crystal, symmetry, case, theory, remark, result, experimental value
zinc-blende MgSe, F-43m, "Ca substituting for Mg, 1 in 27", r²SCAN, -, lattice constant a 5.970 Å; mean distance from the doped site to its 4 nearest neighbours 2.776 Å; change in volume per atom 1.151 %, -
ordered Cd0.875Zn0.125S0.25Se0.75, No. 6, "Ga replacing Cd (site 4 of 7), 1 out of 14", r²SCAN, -, lattice constant a 7.390 Å; lattice constant b 4.236 Å; lattice constant c 14.04 Å; mean distance from the doped site to its 4 nearest neighbours 2.551 Å; change in volume per atom -0.255 %, -
PdRb2P2, No. 63, -, r²SCAN, -, lattice constant a 6.601 Å; lattice constant b 14.52 Å; lattice constant c 6.041 Å; density 3.891 g/cm³; mean distance to the nearest neighbour 2.733 Å; shortest distance between two atoms 2.167 Å, -
Co7Si, No. 225, "Sb replacing Si, 1 out of 4", GGA-PBEsol, -, lattice constant a 6.975 Å; mean distance from the doped site to its 12 nearest neighbours 2.560 Å; change in volume per atom 2.548 %, -
AgMgRbTe2, No. 119, -, HSE, -, lattice constant a 4.568 Å; lattice constant c 15.62 Å; density 4.817 g/cm³; mean distance to the nearest neighbour 3.068 Å; shortest distance between two atoms 2.860 Å, -
ordered SnS1.5Se0.25Te0.25, No. 8, "In replacing Sn (next to 5 S and 1 Te), 1 out of 8", r²SCAN, -, lattice constant a 12.88 Å; lattice constant b 7.605 Å; lattice constant c 7.505 Å; mean distance from the doped site to its 6 nearest neighbours 2.695 Å; change in volume per atom -0.544 %, -
Ga4Rh2IrSr, No. 166, -, r²SCAN, -, lattice constant a 4.206 Å; lattice constant c 27.97 Å, -
Ag2Al2SSe3, C2, "I substituting for S, 1 in 4", r²SCAN, -, lattice constant a 12.46 Å; lattice constant b 6.025 Å; lattice constant c 5.974 Å; mean distance from the doped site to its 4 nearest neighbours 2.939 Å; change in volume per atom 3.996 %, -
2H-tungsten disulfide, -, "La replacing W, 1 out of 8", r2SCAN+D3(BJ), -, lattice constant a 3.282 Å; lattice constant c 12.32 Å; mean distance from the doped site to its 6 nearest neighbours 2.673 Å; change in volume per atom 6.614 %, -
Sr2Ti2AsSbOF2, I4mm, "S substituting for O, 1 in 4", r²SCAN, -, lattice constant a 4.184 Å; lattice constant c 19.77 Å; mean distance from the doped site to its 4 nearest neighbours 2.318 Å; change in volume per atom 3.169 %, -
Pt3In2, P63/mmc, -, r²SCAN, -, lattice constant a 5.610 Å; lattice constant c 13.84 Å, "a = 5.576, c = 13.692 Å (hexagonal Pt3Tl2 type, 300 K, x-ray powder diffraction)"
LuNa3Cl6, No. 148, -, r²SCAN, -, lattice constant a 6.968 Å; lattice constant c 18.37 Å, -
AgZr3, No. 223, "Cd replacing Ag, 1 out of 8", r²SCAN, -, lattice constant a 5.555 Å; mean distance from the doped site to its 12 nearest neighbours 3.126 Å; change in volume per atom 0.426 %, -
In2Ga2AsSb3, P3m1, "Se substituting for As, 1 in 4", r²SCAN, -, lattice constant a 4.439 Å; lattice constant c 14.46 Å; change in volume per atom 1.183 %, -
MgSn3Zn4O8, Pm, -, r2SCAN+D3(BJ), -, lattice constant a 6.740 Å; lattice constant b 4.120 Å; lattice constant c 8.951 Å, -
Ba3ZrTi2O9, Amm2, "F substituting for O (next to 1 Ti), 1 in 18", r²SCAN, -, lattice constant a 12.10 Å; lattice constant b 5.831 Å; lattice constant c 5.845 Å; mean distance from the doped site to its nearest neighbour 2.219 Å; change in volume per atom -0.337 %, -
SiC, P3, -, r²SCAN, -, lattice constant a 8.144 Å; lattice constant c 12.59 Å, -
AlCuPtTi, No. 216, -, r²SCAN, -, lattice constant a 6.113 Å; density 9.697 g/cm³; mean distance to the nearest neighbour 2.647 Å; shortest distance between two atoms 2.647 Å, -
Sn4AgCo2, No. 166, -, r²SCAN, -, lattice constant a 4.170 Å; lattice constant c 27.25 Å; density 8.507 g/cm³; mean distance to the nearest neighbour 2.618 Å; shortest distance between two atoms 2.587 Å, -
Cu4Ni3Co, No. 115, -, r²SCAN, -, lattice constant a 3.559 Å; lattice constant c 6.973 Å, -
InNi2Te, No. 57, -, r²SCAN, -, lattice constant a 8.000 Å; lattice constant b 6.807 Å; lattice constant c 5.119 Å; density 8.574 g/cm³; mean distance to the nearest neighbour 2.559 Å; shortest distance between two atoms 2.530 Å, -
ordered GaP0.875As0.125, No. 156, "Al replacing Ga (site 6 of 8), 1 out of 24", r²SCAN, -, lattice constant a 3.862 Å; lattice constant c 25.48 Å; mean distance from the doped site to its 4 nearest neighbours 2.387 Å; change in volume per atom 0.214 %, -
Fe3LaSr2O9, No. 164, -, r²SCAN, -, lattice constant a 5.444 Å; lattice constant c 6.664 Å, -
Ga4B2As3Sb3, No. 156, "Sn replacing Ga (site 2 of 4), with 25% tin", r²SCAN, -, lattice constant a 3.927 Å; lattice constant c 21.35 Å; mean distance from the doped site to its 4 nearest neighbours 2.941 Å; change in volume per atom 4.553 %, -
Ti4Pd3CaO12, No. 204, -, r²SCAN, -, lattice constant a 7.505 Å, "a = 7.498 Å (300 K, diffraction)"
ordered Cs1.75K0.25CdPb, No. 8, small pair separation, HSE, -, lattice constant a 18.02 Å; lattice constant b 14.14 Å; lattice constant c 12.09 Å; shortest distance between the two K atoms 4.059 Å, -
CdAg2SiS4, No. 31, "Cr replacing Cd, 1 out of 4", HSE, -, lattice constant a 7.740 Å; lattice constant b 6.971 Å; lattice constant c 6.614 Å; mean distance from the doped site to its 4 nearest neighbours 2.449 Å; change in volume per atom -0.940 %, -
NiNaAsO4, No. 148, "N replacing O (3-fold site), 1 out of 24", r²SCAN, -, lattice constant a 4.943 Å; lattice constant c 26.35 Å; mean distance from the doped site to its nearest neighbour 1.787 Å; change in volume per atom -0.278 %, -
ZrPt3TeSe7, No. 156, "Br replacing Se (site 7 of 7), 1 out of 21", r2SCAN+D3(BJ), -, lattice constant a 3.777 Å; lattice constant c 22.47 Å; mean distance from the doped site to its 3 nearest neighbours 2.705 Å; change in volume per atom 1.370 %, -
D03 trimanganese silicide, -, -, GGA-PBEsol, doubtful, lattice constant a 5.567 Å; density 7.428 g/cm³; mean distance to the nearest neighbour 2.410 Å; mean distance from Mn to its 8 nearest neighbours 2.410 Å, "a = 5.722 Å (DO3), density = 6.72 g/cm³"
Rh3W, No. 194, "Ta replacing W, 1 out of 6", r²SCAN, -, lattice constant a 5.471 Å; lattice constant c 4.350 Å; mean distance from the doped site to its 12 nearest neighbours 2.728 Å; change in volume per atom 0.426 %, -
SnZr2, No. 129, "Ga replacing Sn, 1 out of 8", r²SCAN, -, lattice constant a 4.121 Å; lattice constant c 8.023 Å; mean distance from the doped site to its 9 nearest neighbours 2.925 Å; change in volume per atom -1.249 %, -